First-principles data

PBE run on trigonal GaBNP (P3m1, No. 156), +3% (0001) biaxial strain finished: harmonic mean of the directional hole effective masses = 0.379 m0
PBEsol run on rhombohedral BaTiO₃ finished: calculated electronic band gap = 2.24 eV [expt.: BaTiO3 (perovskite, P4mm): band gap = 3.3 eV (approximate)]
PET-OMat-S (machine-learned potential) run on fluorite-type LuH₂ (Fm3̄m, No. 225) (remark: without LO-TO splitting) finished: highest phonon wavenumber at q = 0 (without LO–TO splitting) = 1188 cm⁻¹ [expt.: highest zone-centre phonon = 1200 cm⁻¹ (powder, Raman spectroscopy)]
PET-MAD-S 1.6 (machine-learned potential) run on tetragonal Ru₂RhPt (P4mm, No. 99) finished: Hill shear modulus = 140.1 GPa, polycrystalline Young's modulus (Hill) = 355.9 GPa, elastic constant C11 = 492.6 GPa, elastic constant C12 = 107.8 GPa, elastic constant C13 = 181.7 GPa, elastic constant C33 = 396.2 GPa
GW (G₀W₀@PBEsol) run on antifluorite Li₂O, (111) in-plane biaxial strain of +2.4%, no out-of-plane cell relaxation finished: calculated minimum direct band gap = 7.403 eV
PBEsol run on rock-salt ZrC (Fm3̄m, No. 225) finished: ρ(300 K) = 16.1 micro-ohm cm [expt.: resistivity = 68 μΩ cm]
HSE06@PBE run on chalcopyrite NaPN2 (I-42d) finished: calculated minimum direct band gap = 6.306 eV
PET-OMat-S+D3(BJ) (machine-learned potential) run on Cs2LiBiCl6 (Fm-3m) finished: E_form = -1.90 eV atom⁻¹
LDA run on tetragonal InGa₂AlAs₄ (P4̄m2, No. 115) finished: V/N = 23.5 Å³ per atom
PBE+D3(BJ) run on hexagonal K₃Sb finished: calculated minimum direct band gap = 0.529 eV [expt.: band gap = 1.1 eV (α)]
LDA run on trigonal ScYGaN₃ (P3m1, No. 156), at the lattice parameters of ScInGaN₃ finished: conduction-band effective mass = 0.34 m0
MACE-MPA-0 (machine-learned potential) run on C15 LaNi₂ finished: V/N = 16.6 Å³ per atom [expt.: volume = 16.80 Å³/atom (diffraction)]